How well do first-principles methods describe C14H8Ag2N8 (P-1)?

Volume
- calculated, r²SCAN+rVV10: 10.82 Å³/atom
- experiment: 11.72 Å³/atom (293 K, diffraction)